Simulation summary

When WMo2GeSi5 [Cm] (-3.6% uniaxial strain along [010]) is calculated with LDA, the theoretical bandgap energy is 0.00 eV.

Experimentally, AgAlS2 (P3m1) has a = 3.5, c = 6.84 Å (diffraction). Experimentally, AgAlS2 (chalcopyrite, I-42d) has a density of 3.94 g/cm³. When AgAlS$_{2}$ [P3m1] is calculated with PBEsol, the density ρ is 4.625 g/cm³, the average nearest-neighbor distance is 2.397 Å, the a-axis length is 3.495 Å, the c-axis lattice parameter is 6.753 Å and the d$_{min}$(Ag–any atom) is 2.389 Å.

When CuO$_{2}$ [Fd-3m] is calculated with PBE, the density ρ is 4.477 g/cm³, the average nearest-neighbor distance is 1.946 Å, the a-axis length is 8.277 Å and the d$_{min}$(Cu–any atom) is 1.946 Å.

When TiTaGe2 [Pmm2] (+2% biaxial strain in the (100) plane, other dimensions held) is calculated with PBEsol, the near-Fermi-level density of states (DOS, window half-width ≈ 0.2 eV) is 0.463 states/eV per atom, the avg. Fermi velocity v$_{F}$ is 5.645 10⁵ m/s and the average in-plane stress (σ$_{xx}$ + σ$_{yy}$)/2 (tensile > 0) is 6.686 GPa.

We ran PBE on Ba$_{2}$Cu$_{3}$LaO$_{7}$ [Pmmm] (remark: doubtful) and found that its near-Fermi-level density of states (DOS, window half-width ≈ 0.4 eV) is 0.359 states/eV per atom.

When ZrOTe [I-4m2] is calculated with MACE-MPA-0 (machine-learned potential), the average volume per atom is 22.1 Å³ per atom.

Measurements on unstrained SiC (α, P63mc) find an electron mass of 0.6 m_e (averaged effective mass). We ran LDA on 8H-SiC [P63mc] (-3% uniaxial strain along [0001]) and found that its CBM effective mass is 0.38 m0.

When Ag$_{3}$Cu$_{3}$N$_{2}$ [P-4m2] (-0.75% strain applied along the [110] axis) is calculated with PBE, the average volume per atom is 17.1 Å³ per atom.

When ordered LiTa$_{0.5}$Nb$_{0.5}$O$_{3}$ [R3] is calculated with LDA (remark: doubtful), the hole eff. mass (directional harmonic avg.) is 2.872 m0.

We ran r2SCAN on Hf$_{3}$Si$_{5}$Ti$_{2}$Zr$_{2}$ [C2] (under 4.5 GPa pressure) and found that its a-axis length is 9.445 Å, its unit-cell parameter b is 8.423 Å, its c-axis lattice parameter is 5.140 Å, its density ρ is 7.749 g/cm³, its average nearest-neighbor distance is 2.695 Å and its smallest first-neighbour distance of silicon is 2.631 Å.

We ran HSE06@PBE on a two-dimensional (2D) nanosheet of GeS and found that its IP is 5.58 eV.

We ran PBEsol on PdNiSi2 [P21/m] (-1% biaxial strain in the (001) plane) and found that its a-axis length is 5.268 Å, its unit-cell parameter b is 3.382 Å, its c-axis lattice parameter is 5.897 Å, its density ρ is 6.995 g/cm³, its average nearest-neighbor distance is 2.323 Å and its smallest first-neighbour distance of palladium is 2.427 Å.